DFT results

With r2SCAN meta-GGA, we obtain for rhombohedral AcKSe2 (space group No. 166) (under biaxial strain of -3% in the (0001) plane, other dimensions fixed) a ⟨d_NN⟩ of 3.147 Å, a minimum first-shell coordination distance d_min of K of 3.309 Å and a longest K–neighbour distance in the first coordination sphere of 3.309 Å.
With MACE-MPA-0 (machine-learned potential), we obtain for orthorhombic NbCuZn (space group No. 63) a lowest q = 0 optical phonon frequency ν_opt (minus sign if imaginary) of 59.23 cm^-1.
With r2SCAN meta-GGA, we obtain for trigonal PtAs (space group No. 164) an atomic volume of 19.4 Å3/atom.
With DFT-LDA, we obtain for orthorhombic YSbO4 (space group No. 65) a compression modulus of 181 GPa.
With vdW-DF-cx, we obtain for orthorhombic GeO2 (space group No. 72) an atomic volume of 14.6 Å3/atom. Experimentally, GeO2 (P42/mnm) has a volume of 9.23 Å³/atom (diffraction).
With PET-MAD-S 1.6 (machine-learned potential), we obtain for trigonal GeSi2C2Sn (space group No. 156) a G_Hill of 77.70 GPa, an isotropic Young's modulus in the Voigt–Reuss–Hill (VRH) scheme of 193.0 GPa, an elastic modulus C11 of 215.5 GPa, an elastic modulus C12 of 67.37 GPa, an elastic modulus C13 of 66.38 GPa and an elastic modulus C33 of 302.5 GPa.
Calculations on tetragonal Cs2RuBr2Cl4 (space group No. 139) with r2SCAN meta-GGA yield a magnetization M of 0.22 μB/atom.
With r2SCAN meta-GGA, we obtain for Cs2Li4Br5Cl (space group I-42m) (at 1 GPa) (remark: without LO-TO splitting) an ω_max(Γ) of 398 cm^-1.
Calculations on CoAl7 (space group P2/m) with DFT (PBEsol) yield a compression modulus of 103 GPa.
Calculations on triclinic Ca4Sn6AlZn (space group No. 1) with r2SCAN meta-GGA yield an atomic volume of 26.5 Å3/atom.
Calculations on cubic Pd2AuSn (space group No. 225) with SevenNet-0 (machine-learned potential) yield an elastic modulus C11 of 125.5 GPa, an elastic modulus C12 of 132.8 GPa and an elastic modulus C44 of 20.28 GPa.
Calculations on tetragonal SrPtGa3 (space group No. 107) (under 5 GPa) with rev-vdW-DF2 yield an atomic volume of 19.7 Å3/atom.